DFT results

- As1 In4 N1 P2 in Pm, No. 6, under biaxial strain of -1% in the (100) plane: GFN1-xTB (tight binding) total energy per atom referenced to zero strain 1.849 meV atom⁻¹, mean in-plane stress σ_∥ (positive = tensile) -1.164 GPa
- Al1 As3 Ga4 N2 in R3m, No. 160: r²SCAN+D3(BJ) (remark: doubtful: it includes the strain energy of another functional's geometry) ΔE_f -0.31 eV per atom
- Ag1 B2 Li1 S4 in I-4, No. 82, [110]–[001] shear strain: +2.25%: hybrid DFT (HSE06) calculated minimum direct energy gap 3.461 eV, total energy per atom referenced to zero strain 1.277 meV atom⁻¹, shear stress 1.172 GPa
- Na6CdSn2 in C2/m, -3% biaxial strain in the (100) plane: AM05 mean atomic volume 27.8 Å3/atom
- Co4 Ni4 Pt1 in I4/mmm, No. 139, [100] axis strained uniaxially by -1.2%: DFT-PBEsol density of states N(E) averaged over approximately E_F ± 0.2 eV 0.947 states/eV per atom, spin polarisation of the electronic states near the Fermi level -61.88 %, maximum site-projected spin moment 1.676 μ_B, total energy per atom referenced to zero strain 1.662 meV atom⁻¹, uniaxial tensile stress (negative in compression) -3.977 GPa
- Cu4 Sn1 in R-3m, No. 166: hybrid DFT (HSE06) calculated bandgap 0.00 eV
- Br2 Cl4 Cs1 Os1 Rb1 in I-4m2, No. 119: DFT-PBEsol B_0 12 GPa
- Cu1 Sb3 Sn2 in Cc, No. 9, at 4 GPa: DFT (r2SCAN) density of states N(E) averaged over approximately E_F ± 0.4 eV 0.106 states/eV per atom
- high-temperature V3O5: DFT-PBEsol mean atomic volume 10.0 Å3/atom; vs lab value: volume 10.17 Å³/atom (diffraction)
- Cu2 Li1 S3 Se1 Ta1 in Ima2, No. 46: DFT-PBEsol (remark: doubtful) hole conductivity effective mass (directional harmonic mean) 0.769 m₀
- Ba1 S2 Y2 in I4/mmm, No. 139: v2-sregTM density of states N(E) averaged over approximately E_F ± 0.2 eV 0.860 states/eV per atom
- Ba1 O1 Se2 Si1 in P212121, No. 19, at the lattice parameters of SrSiOSe2: hybrid DFT (HSE06) θ_D from the mean sound velocity 229.1 K
- Al6 Co1 Ge2 in P-6, No. 174, [11-20] axis strained uniaxially by -3%: MACE-MPA-0 (machine-learned potential) mean atomic volume 16.5 Å3/atom
- C1 Pb1 Si4 in P3m1, No. 156: hybrid DFT (HSE06) density of states N(E) averaged over approximately E_F ± 0.4 eV 0.132 states/eV per atom
- Fe3 Ni4 Pt1 in C2/m, No. 12, under biaxial strain of -3% in the (010) plane: PET-OMat-S (machine-learned potential) mean atomic volume 11.5 Å3/atom
- Ga1 Pt2 Sc3 in Immm, No. 71, under biaxial strain of +1% in the (010) plane: DFT (r2SCAN) distance from gallium to the furthest atom in its first coordination sphere 3.588 angstrom, out-of-plane strain ε_⊥ for the (010) orientation -1.123 %